Computed values

| compound | symmetry | system | method | remark | result | expt. |
|---|---|---|---|---|---|---|
| CdSbBr | P2<sub>1</sub>/m, No. 11 | - | rVV10 | - | average volume per atom 31.7 Å³ per atom | - |
| Ni<sub>8</sub>PtPd | P4/m, No. 83 | - | EAM (force field) | - | G<sub>VRH</sub> 69.87 GPa; Hill-averaged Young's modulus 186.6 GPa; frequency of the highest optical mode at Γ in the computed cell 293.6 cm-1; energy of mixing ΔE<sub>mix</sub> (reference states: PtNi<sub>4</sub> and PdNi<sub>4</sub>, both in space group I4/m) 4.667 meV atom⁻¹; ν<sub>VRH</sub> 0.336; longitudinal wave speed c<sub>L</sub> in a polycrystal 5.042 km s⁻¹ | - |
| SnIn<sub>2</sub>MgAs<sub>4</sub> | I-42m, No. 121 | (001)-plane biaxial strain: +1.5% | PBEsol | without LO-TO splitting | top zone-centre optical mode 275 cm-1 | - |
| MgYPdAu | F-43m | - | PBEsol | - | Debye temperature derived from elastic moduli 191.4 K | - |
| SbNbO4 | Cmc21 | - | r2SCAN | without LO-TO splitting | top zone-centre optical mode 887 cm-1 | - |
| AlGa<sub>5</sub>P<sub>4</sub>As<sub>2</sub> | P3m1, No. 156 | uniaxially strained by +2% along [11-20] | r2SCAN | without LO-TO splitting | top zone-centre optical mode 460 cm-1 | - |
| CsTlK2I4 | P2/m | - | HISS | - | Debye temperature derived from elastic moduli 108.3 K | - |
| Be<sub>4</sub>CsP<sub>2</sub>As | P4/mmm, No. 123 | - | LAK | - | CBM effective mass 0.38 m_0 | - |
| Sc<sub>3</sub>Ge | Pm-3m, No. 221 | - | PBEsol | doubtful | electron-phonon resistivity at 300 K 95.9 μΩ cm | - |
| MgScIrCu | F-43m | - | PBEsol | without LO-TO splitting | top zone-centre optical mode 303 cm-1 | - |
| hexagonal Sb2Te | P-3m1 | +3% biaxial strain in the (0001) plane | r²SCAN+D3(BJ) | without LO-TO splitting | top zone-centre optical mode 164 cm-1 | Sb2Te (P-3m1): highest zone-centre phonon = 162 cm⁻¹ (film, Raman at room temperature) |
| WMo<sub>2</sub>N<sub>6</sub> | C222, No. 21 | - | PBEsol | - | formation energy -0.10 eV per atom | - |
| 2H-WSe<sub>2</sub> | P6<sub>3</sub>/mmc, No. 194 | uniaxially strained by -3% along [0001] | r²SCAN+rVV10 | - | average volume per atom 20.2 Å³ per atom | unstrained WSe2 (P63/mmc): volume = 20.26 Å³/atom (diffraction) |
| PbSrF<sub>6</sub> | R-3, No. 148 | - | SG4 | - | average volume per atom 21.7 Å³ per atom | PbSrF6 (P42/mmc): volume = 15.20 Å³/atom (diffraction) |
| ordered Zr<sub>0.75</sub>Ti<sub>0.25</sub>Si | Pm, No. 6 | - | r2SCAN | - | electron-phonon resistivity at 300 K 21.8 μΩ cm | - |
| Pt<sub>3</sub>Co | C2/m, No. 12 | (001)-plane biaxial strain: +2.4% | PBEsol+DMFT | - | largest long-lived d-shell local moment in the paramagnetic state 1.796 μB; largest instantaneous d-electron local moment 1.983 μB | - |